C5H3Cl2HgI2N (C2/c): theory against experiment

Volume
- calculated, DFT-LDA: 17.87 Å³/atom
- calculated, r2SCAN+D3(BJ): 19.46 Å³/atom
- calculated, r2SCAN+D3(BJ)+SOC: 19.45 Å³/atom
- calculated, MACE-MPA-0+D3(BJ) (machine-learned potential): 20.36 Å³/atom
- calculated, rVV10: 19.15 Å³/atom
- calculated, r2SCAN+rVV10: 19.05 Å³/atom
- experiment: 19.44 Å³/atom (110 K, diffraction)